The (2 0 1) facet of Ti4NbC4 (C2/m) was studied in r2SCAN, where its work function equals 3.36 eV.

Within r2SCAN+rVV10, AgAlS2 (P3m1) is found to have a bulk modulus of 88 GPa.

Within HSE06, BaTe3O7 (P21/c) is found to have a complexity factor of the electrons in HSE06 of 2, an electron mass in HSE06, in the lightest direction of 1.31 mₑ, an electron mass in HSE06, in the heaviest direction of 10.97 mₑ, a least vertical distance from the electrons' band to the next, near its edge, in HSE06 of 0.00 eV, an assured complexity factor of the electrons in HSE06 of 2 and an assured density-of-states mass of the electrons in HSE06 of 4.24 mₑ.

Within Boltzmann equation in PET-MAD, on a structure that the potential relaxed and DFT didn't, BeAl2SiN4 (Pc) (temperature: 300) is found to have a mean lattice thermal conductivity at 300 K by the Boltzmann equation in a learned potential of 107.05 W/(m K), a lattice thermal conductivity in its best direction at 300 K by the Boltzmann equation in a learned potential of 115.49 W/(m K), a lattice thermal conductivity in its worst direction at 300 K by the Boltzmann equation in a learned potential of 99.67 W/(m K), a ratio of the best direction's lattice thermal conductivity to the worst's at 300 K by the Boltzmann equation in a learned potential of 1.16, a mean lattice thermal conductivity with one isotope of each element at 300 K by the Boltzmann equation in a learned potential of 107.85 W/(m K) and a mean width of the phonons, as a share of their frequency, at 300 K by the Boltzmann equation in a learned potential of 0.24 %.

BaIn3Sn2 (P-3m1) was studied in r2SCAN+rVV10, with independent particles, where its film's extinction coefficient k at 193 nm equals 1.93 and its film's refractive index n at 193 nm equals 0.42.

Within r2SCAN+rVV10, the (1 3 1) facet of BaCuSn2 (Cmcm) is found to have a surface energy of 0.74 J/m2.

Within r2SCAN, Ba3SeO6 (C2/m) is found to have a volume of 15.8 Å³/atom.

PbGe2O6 (P-31m) (temperature: 300, mass of: Pb, mass: 91.2) was studied in Boltzmann equation in r2SCAN, with Pb's mass set to 91.2, where its share of the lattice thermal conductivity that is tunnelling between modes at 300 K by the Boltzmann equation in r2SCAN, with one element's mass changed equals 1.93 %, its share of the heat-carrying phonons' scattering that is by four-phonon collisions at 300 K by the Boltzmann equation in r2SCAN, with one element's mass changed equals 2.3 %, its free path beyond which half of the heat is carried at 300 K by the Boltzmann equation in r2SCAN, with one element's mass changed equals 70.3 nm, its lattice thermal conductivity along a at 300 K by the Boltzmann equation in r2SCAN, with one element's mass changed equals 22.55 W/(m K), its lattice thermal conductivity along b at 300 K by the Boltzmann equation in r2SCAN, with one element's mass changed equals 22.55 W/(m K) and its lattice thermal conductivity along c at 300 K by the Boltzmann equation in r2SCAN, with one element's mass changed equals 18.83 W/(m K).

ordered CdTe0.2Se0.8 (P3m1) was studied in r2SCAN+rVV10, where its volume equals 29.6 Å³/atom.

Ti5N4 (I4/m) was studied in r2SCAN, where its density equals 5.19 g/cm³, its cohesive energy equals 6.54 eV/atom and its states at Fermi level equals 0.47 per eV per atom.

Within r2SCAN, Ca2Ga3Ge (Pmm2) is found to have a bulk modulus of 56 GPa.

Within r2SCAN, TiWRe (P4mm) is found to have a shear modulus of 113 GPa and a Young's modulus of 297 GPa.

Ga3VO7 (R3m) was studied in r2SCAN, where its theoretical least direct gap equals 3.74 eV.

CoGa2Al6 (P-1) was studied in r2SCAN, where its magnetic moment equals 0.00 μB/atom.

melilite-type Sr2MgSi2O7 was studied in r2SCAN, where its highest vibration at Γ, without the longitudinal shift equals 1007 cm⁻¹, its strongest Raman line between 120 and 400 cm⁻¹ equals 314 cm⁻¹, its scattering efficiency of the strongest Raman line between 120 and 400 cm⁻¹ equals 11.3 10⁻⁹ per cm and steradian, its share of the strongest Raman line between 120 and 400 cm⁻¹ in the spectrum's area equals 16 % and its scattering efficiency of all the Raman lines between 120 and 400 cm⁻¹, longitudinal ones aside equals 21.2 10⁻⁹ per cm and steradian. Experiment gives Sr2MgSi2O7 (P-421m) a highest zone-centre phonon of 1006 cm⁻¹ (powder, FT-IR absorption in KBr discs).

Within r2SCAN, Na2La2TiW2O12 (R-3) (non-spin-polarized) is found to have a volume of 12.6 Å³/atom.

geikielite (MgTiO3) (R-3) was studied in optB86b-vdW, where its theoretical band gap equals 3.60 eV. In the lab, it shows a band gap of 3.7 eV (298 K).

SrCaPb (Pnma) was studied in strained cells' stresses (r2SCAN), where its longitudinal modulus, as AMSET was given it equals 57 GPa.

Within r2SCAN+U with independent particles and HSE06's gap, where absorption reaches 1 per μm, CuFeO3 (C2/m) (gap: HSE06, wavelength: 193, thickness: 500) (remark: by direct transitions alone, 0.09 eV above the indirect gap) is found to have a photon energy at which absorption reaches 1 per μm of 1.48 eV.

B2 NiAl (Pm-3m) was studied in r2SCAN, where its ratio of the second-greatest to the greatest of the three principal plasma energies equals 1, its share of sunlight that a flat surface absorbs equals 37 %, its transmittance of daylight through a film 200 nm thick equals 0.00 %, its plasmonic quality −ε1/ε2 at 555 nm equals 0.00, its reflectance at 555 nm equals 34 % and its contrast of the reflectance between polarisations at 555 nm equals 0 points.

Within strained cells' levels (r2SCAN, without spin-orbit coupling), HgCd2S3 (Cc) is found to have an electrons' deformation potential of 4.2 eV.

BiZrO4 (P-1) was studied in Meep, on r2SCAN with the gap of HSE06, where its efficiency of a flat lens's zone at 633 nm equals 51.5 %.

Within Boltzmann equation in r2SCAN, BaCu2SnS4 (P3121) is found to have a share of the lattice thermal conductivity that is tunnelling between modes at 300 K by the Boltzmann equation in r2SCAN of 10.40 %, a ratio of the best direction's lattice thermal conductivity to the worst's at 300 K by the Boltzmann equation in r2SCAN of 1.04, a lattice thermal conductivity in its worst direction at 300 K by the Boltzmann equation in r2SCAN of 1.82 W/(m K), a mean width of the phonons, as a share of their frequency, at 300 K by the Boltzmann equation in r2SCAN of 4.23 % and a mean lattice thermal conductivity at 300 K by the Boltzmann equation in r2SCAN of 1.87 W/(m K).

The (0 0 1) facet of WCl4 (C2/m) was studied in r2SCAN+rVV10, where its surface energy equals 0.13 J/m2.